Simulation summary

Cd2HgF6 (Immm) by DFT (LDA) => theoretical band gap 1.74 eV
Co3NiSiPb (P3m1), -1% axial strain in the [0001] direction by r2SCAN+rVV10 => theoretical band gap 0.00 eV
Hf4N3 (I4/mmm) by PW91 => theoretical band gap 0.00 eV
ZrTiC2 (P4/mmm) by DFT (LDA) => theoretical band gap 0.00 eV
PbTi2HfO6 (P4/mmm) by DFT-r2SCAN => theoretical band gap 0.00 eV
BiYO2Te (I4mm) by HSE06@PBE => theoretical band gap 1.57 eV
Cs2AgInBr6 (P4/mmm), at the lattice parameters of Cs2AgBiBr6 by DFT-PBEsol => theoretical band gap 0.00 eV; vs observed: unstrained Cs2AgInBr6 (Fm-3m): optical gap = 2.36 eV (powder, diffuse reflectance)
CuAlAsCl (R3m), +2.4% biaxial strain in the (0001) plane by DFT-r2SCAN => theoretical band gap 1.60 eV
ordered GeS1.5Se0.5 (P3m1), at the lattice parameters of Ti2S3Se by DFT (LDA) => theoretical band gap 0.00 eV
Na5PF2 (P4/mmm), P = 9 GPa by PBE+D3(BJ) => theoretical band gap 0.00 eV
Na2LiS3 (Amm2), biaxially strained by +1% in the (001) plane by DFT-HSE06 => theoretical band gap 1.65 eV
ZrMoN2 (P-3m1) by MS2 => theoretical band gap 0.00 eV
ordered Mo0.25W0.75Te2, sheet by HSEsol => theoretical band gap 1.64 eV
Ti3WCo8 (R3m) by DFT-PBEsol => theoretical band gap 0.00 eV
In7P2As5 (R3m) by DFT-HSE06 => theoretical band gap 0.59 eV
Zn3S2Se (Cc) by WC => theoretical band gap 2.23 eV
Pb3ZrTi2O9 (Cmm2) by DFT-HSE06 => theoretical band gap 3.53 eV
WTe2, sheet by PBE0@PBE => theoretical band gap 2.41 eV
TiSi3O8 (P3) by DFT-HSE06 => theoretical band gap 6.13 eV
Te (C2/m) by PBE+rVV10L => theoretical band gap 0.00 eV; vs observed: Te (P3121): band gap = 0.33 eV (0 K, direct)
Cd4SSeTe2 (Pm) by DFT-HSE06 => theoretical band gap 1.03 eV
α-Al2O3 (R-3c), P = 5 GPa by HSE06@PBE => theoretical band gap 8.24 eV; vs observed: Al2O3 (α, R-3c) at ambient pressure: band gap = 8.8 eV (300 K)
Ti2S3O (Amm2), -1.6% axial strain in the [010] direction by DFT-PBEsol => theoretical band gap 0.00 eV
ZnGeN2 (R3m), P = 7.5 GPa by DFT-PBEsol => theoretical band gap 0.00 eV; vs observed: ZnGeN2 (orthorhombic, Pna21) at ambient pressure: band gap = 3.3 eV (direct)
RbCaInP2 (P-4m2), +1.2% biaxial strain in the (001) plane by GW (G0W0 from PBE) => theoretical band gap 1.54 eV
Li2NiIn (F-43m) by DFT-PBE => theoretical band gap 0.00 eV
SnO2 (P3121), P = 5 GPa by DFT-PBE => theoretical band gap 1.42 eV; vs observed: SnO2 (rutile, P42/mnm) at ambient pressure: band gap = 3.6 eV (single crystal)
BaCd2PAs (P4mm) by DFT-HSE06 => theoretical band gap 0.99 eV
Fe2CoNi (Pmmm), biaxially strained by +2% in the (100) plane by DFT-PBEsol => theoretical band gap 0.00 eV
MgScS2I (I-4m2) by DFT-HSE06 => theoretical band gap 3.16 eV
Ge3ZrTi2O9 (P4/mmm) by mBJ => theoretical band gap 1.80 eV
Na3In (Fm-3m) by WC => theoretical band gap 0.00 eV